At the DFT (r2SCAN) level, cubic RbPbBr3 (Pm-3m) shows a volume of 41 Å³/atom. According to DFT (r2SCAN), lead lanthanum tin oxide (PbLaSn₂O₆) (R32) has a density of states within about 0.2 eV of the Fermi level of 0.135 states/eV per atom. At the PET-MAD-S 1.6 (machine-learned potential) level, ScGaO3 (Pnma) (+0.75% uniaxial strain along [001]) shows a volume of 10 Å³/atom. According to DFT (r2SCAN), HfSn₂SiO₈ (C2/m) has an electron effective mass of 0.32 m_e. At the DFT (PBE) level, ε-FeSi-type nickel monosilicide (biaxially strained by -1.6% in the (001) plane) shows a volume of 11 Å³/atom. In the lab, unstrained NiSi (Pnma) shows a volume of 12.09 Å³/atom (diffraction). At the PET-OMAD-S+D3(BJ) (machine-learned potential) level, alpha-cesium lead bromide shows a longitudinal speed of sound in a polycrystal of 2.654 km/s, a transverse speed of sound in a polycrystal of 1.311 km/s and an elastic Debye temperature of 129.3 K. At the DFT (PBEsol) level, ordered Sc₀.₆Ga₀.₄N (C2/m) (biaxially strained by -0.75% in the (100) plane) shows a longest distance from Sc to its first shell of neighbours of 2.257 Å and a strain normal to the (100) plane of 0.477 %. According to DFT (PBE), PTO (PbTiO₃) (Amm2) has a longest distance from Pb to its first shell of neighbours of 2.614 Å. According to DFT (PBEsol), ordered ScIn₀.₅Ga₀.₅O₃ (Cm) (biaxially strained by +1.2% in the (001) plane) has a volume of 12 Å³/atom. At the PET-MAD-S 1.6+D3(BJ) (machine-learned potential) level, 2H-silver gallium oxide shows a volume of 12 Å³/atom. Experiment gives AgGaO2 (Pna21) a volume of 13.59 Å³/atom (293 K, diffraction). According to MACE-MPA-0 (machine-learned potential), mercury chromium sulfide (HgCr₂S₄) (Fd3̄m) has a volume of 20 Å³/atom. At the DFT (PBEsol) level, 4H-silicon (P6₃/mmc) (biaxially strained by +3% in the (112̄0) plane) shows an energy relative to the unstrained cell of 22.64 meV/atom and a mean in-plane stress, positive in tension of 5.824 GPa. According to DFT (PBE), strontium aluminum hafnium oxide (SrAl₂HfO₆) (Imm2) (uniaxial strain ε = -4.5% along [100]) has a lattice constant a of 5.142 Å, a lattice constant b of 7.636 Å, a lattice constant c of 5.300 Å, a density of 6.640 g/cm³, a mean distance to the nearest neighbour of 1.966 Å and a shortest distance from Sr to its first shell of neighbours of 2.314 Å. According to DFT (PBEsol), Sr3FeN3 (P63/m) (on the lattice of Ba3FeN3) has a mean distance to the nearest neighbour of 2.138 Å and a mean distance from the Sr site to its 6 nearest neighbours of 2.880 Å. At the DFT (PBE) level, zinc blende indium antimonide (remark: doubtful: it includes the strain energy of another functional's geometry) shows a formation energy of -0.1 eV/atom. In experiments on InSb (F-43m), the formation enthalpy is -30.5 kJ/mol (298.15 K). According to DFT (PBEsol), lithium cobalt vanadium oxide (Li₃Co₂VO₆) (C2/m) (uniaxial strain ε = -2% along [010]) has a lattice constant a of 14.81 Å, a lattice constant b of 2.774 Å, a lattice constant c of 5.004 Å, a density of 4.891 g/cm³, a mean distance to the nearest neighbour of 1.961 Å and a shortest distance from V to its first shell of neighbours of 1.969 Å. According to HSE06@PBE, InGaAl2O6 (R3) has a computed band gap of 4.9 eV. At the MACE-MPA-0 (machine-learned potential) level, intermetallic Co₂Ag₃Cu₁₁ (P3m1) (uniaxial strain ε = -0.8% along [0001]) shows an energy relative to the unstrained cell of 0.455 meV/atom and a uniaxial stress, positive in tension of -1.385 GPa. At the DFT (PBE) level, GeSi₆ (R3m) shows an electron effective mass of 0.29 m_e. According to DFT (PBE), barium indium niobate (Ba₂InNbO₆) (P4/mmm) (remark: doubtful: the gap is so narrow that the bands may be inverted) has a hole mass (harmonic mean over directions) of 0.664 m_e. At the EAM (force field) level, intermetallic Fe₂PtPd₃Ni₂ (Pmm2) (biaxially strained by -0.8% in the (001) plane) shows an energy relative to the unstrained cell of 0.778 meV/atom and a mean in-plane stress, positive in tension of -1.219 GPa. According to DFT (LDA), Sc2GaN3 (P-3m1) has a hole mass (harmonic mean over directions) of 0.657 m_e. At the LAK level, Sc2O3 (P6/mmm) shows a computed band gap of 1.9 eV. Experimentally, Sc2O3 (Ia-3) has a band gap of 6.3 eV. At the GFN1-xTB (tight binding) level, B₄N₃As (Pmm2) (remark: doubtful: it relaxed to a cell whose proportions differ from the given one's by over 8%) shows a volume of 10 Å³/atom.